Computed values

Q: What does PBE0 give for monoclinic NaGaCl$_{3}$Br in Cm, no. 8 (-2.4% uniaxial strain along [010])?
A: The theoretical smallest direct gap is 6.064 eV.

Q: What does rVV10 give for triclinic C$_{12}$H$_{4}$I$_{4}$O$_{2}$S$_{4}$ in P$\bar{1}$, no. 2 (remark: without LO-TO splitting)?
A: The highest zone-center phonon is 3143 cm⁻¹.

Task: estimate the r²SCAN result for InGaO$_{3}$ II.
Answer: density 6.668 g/cm³, mean distance to the nearest neighbour 1.992 Å, lattice constant a 3.329 Å, lattice constant c 12.07 Å and mean distance from the O site to its first shell of neighbours 2.077 Å
In the lab, InGaO3 (P63/mmc) shows a = 3.31, c = 12.039 Å (database record of J. Inorg. Nucl. Chem. 30).

Task: estimate the mTASK result for monoclinic CsNa$_{2}$TaSe$_{3}$O in Cm, no. 8 (at 3 GPa) (remark: doubtful).
Answer: electron effective mass 2.22 electron masses

Task: estimate the r²SCAN+D3(BJ) result for rhombohedral MoO$_{2}$ in R3m, no. 160.
Answer: bulk modulus 111 GPa

Task: estimate the HSE06 result for LiCrS2 in P-3m1 (remark: not the ground state).
Answer: magnetic moment 0.75 μB per atom

Task: estimate the HSE06 result for cubic FrKLaAgCl$_{6}$ in F$\bar{4}$3m, no. 216.
Answer: theoretical band gap 4.89 eV

Q: What does HSE06 give for orthorhombic NbRu$_{4}$Al$_{3}$ in Cmmm, no. 65 (+1.6% biaxial strain in the (100) plane)?
A: The theoretical band gap is 0.00 eV.

Q: What does HSE06 give for rutile SnO$_{2}$?
A: The theoretical smallest direct gap is 2.840 eV.
When it is measured, the band gap is 3.6 eV (n-type).

Task: estimate the PBEsol result for tetragonal YPt$_{2}$Ge$_{2}$ in P4/nmm, no. 129 (at 6 GPa).
Answer: volume 17.3 Å³ per atom

Task: estimate the PBEsol result for EuOF in R-3m.
Answer: theoretical band gap 0.00 eV

Q: What does PBEsol give for orthorhombic WNb$_{2}$Pt in Amm2, no. 38?
A: The volume is 16.3 Å³ per atom.